Computed values

Calculations on ScInN2 (#123) with r²SCAN0 yield a theoretical band gap of 2.59 eV.
Calculations on antifluorite magnesium germanide with PBEsol (remark: doubtful: the gap is so narrow that the bands may be crossed or inverted) yield a theoretical band gap of 0.08 eV. In experiments on Mg2Ge (Fm-3m), the band gap is 0.54 eV (antifluorite, 298 K, indirect).
With PBEsol, we obtain for ScNbSi (Fmmm) (+2.25% shear strain between [001] and [010]) a theoretical band gap of 0.00 eV.
With HSE06, we obtain for zirconium titanate (#8) a theoretical band gap of 4.72 eV. In experiments on ZrTiO4 (alloy, Pbcn), the band gap is 3.65 eV (diffuse reflectance at room temperature).
With GW (G0W0@PBE), we obtain for ScSbSe2Te (#160) a theoretical band gap of 1.44 eV.
Calculations on InAl2P3 (P3m1) with LAK yield a theoretical band gap of 2.02 eV.
Calculations on GaAlAs2 (#156) with WC yield a theoretical band gap of 0.66 eV.
Calculations on WMoC (#30) (uniaxial ε_[100] = +3%, ε⊥ = 0) with PBEsol yield a theoretical band gap of 0.00 eV.
With LDA, we obtain for Pb2TiSnO6 (#25) ((001)-plane biaxial strain: +2.4%, cell clamped out of plane) a theoretical band gap of 1.61 eV.
Calculations on magnesium germanium nitride (#156) (-1% (0001) biaxial strain) with mBJ yield a theoretical band gap of 1.29 eV. In the lab, MgGeN2 (Pna21) shows a band gap of 4.28 eV (film, optical transmittance).
With GW (G0W0@PBE), we obtain for B1 aluminum nitride a theoretical band gap of 6.07 eV. As measured, AlN (hexagonal) has a band gap of 6.2 eV (300 K, direct).
With HSE06, we obtain for GeSb2S4 (#160) (remark: doubtful: the step to a band edge, which was taken from another method's bands, may not hold here) a theoretical band gap of 0.28 eV.
Calculations on PbBeS2 (#156) with mBJ yield a theoretical band gap of 1.33 eV.
With GW (G0W0@PBE), we obtain for ReO3-type tungsten(VI) oxide (-2% (001) biaxial strain) a theoretical band gap of 0.90 eV. Experimentally, unstrained WO3 (phase not stated) has a band gap of 2.7 eV (indirect, approximate).
Calculations on BaSnO2 (#99) (-0.75% (001) biaxial strain) with PBE+D3 yield a theoretical band gap of 1.03 eV.
Calculations on YNb3C3 (#187) (-1.5% (0001) biaxial strain) with PBE yield a theoretical band gap of 0.00 eV.
With PBE0@PBE, we obtain for rhombohedral perovskite BiAlO3 a theoretical band gap of 4.86 eV.
With GW (G0W0@PBEsol), we obtain for ScAlN2 (P3m1) a theoretical band gap of 4.27 eV.
Calculations on MoSnS3Se (#156) with r²SCAN+rVV10 yield a theoretical band gap of 0.00 eV.
Calculations on BaZnAsF (#129) (in the unit cell of BaCdAsF) with r²SCAN yield a theoretical band gap of 0.31 eV.
With PBEsol, we obtain for Hf3Si3N8 (#146) (in the unit cell of Ge3Si3N8) a theoretical band gap of 2.00 eV.
Calculations on Mg2CdZnO4 (#6) ((001)-plane biaxial strain: +1.6%, cell clamped out of plane) with HSE06@PBE yield a theoretical band gap of 2.61 eV.
Calculations on cubic BaTiO3 (Pm-3m) (+1% uniaxial strain along [111]) with GW (G0W0@PBE) yield a theoretical band gap of 2.87 eV. Experimentally, unstrained BaTiO3 (Pm-3m) has a band gap of 3.41 eV (thermal gap from high-temperature equilibrium conductivity (above 600 C), conductivity minimum vs PO2).
With HSE06@PBE, we obtain for Ga2AlAs3 (#119) (uniaxial ε_[110] = +3%, ε⊥ = 0) a theoretical band gap of 1.01 eV.
With revPBE, we obtain for CuAu-type copper indium diselenide (at 0.5 GPa) a theoretical band gap of 0.00 eV. Measurements on CuInSe2 (phase not stated) find a band gap of 1.04 eV (direct, p-type).
With HSE06, we obtain for La5Pb3Br (P63/mcm) a theoretical band gap of 0.00 eV.
Calculations on Sn3SiO8 (#10) with GW (G0W0@PBE) yield a theoretical band gap of 3.17 eV.
With r²SCAN, we obtain for double perovskite Cs2AgInBr6 (Fm-3m) a theoretical band gap of 0.55 eV. As measured, Cs2AgInBr6 (Fm-3m) has an optical gap of 2.36 eV (powder, diffuse reflectance).
Calculations on KLaSn2O6 (#65) (in the unit cell of KLaTi2O6) with PBEsol yield a theoretical band gap of 3.16 eV.
With PBEsol, we obtain for HfZrTi2O8 (#6) a theoretical band gap of 2.88 eV.
Calculations on In5PAs4 (#119) (ε_[110] = -1.5%, uniaxial) with HSE06 (remark: doubtful: the k-mesh, or the interpolation on it, may be too coarse) yield a theoretical band gap of 0.54 eV.
With PBE, we obtain for WMo (Cmmm) (+0.75% biaxial strain in the (010) plane) a theoretical band gap of 0.00 eV.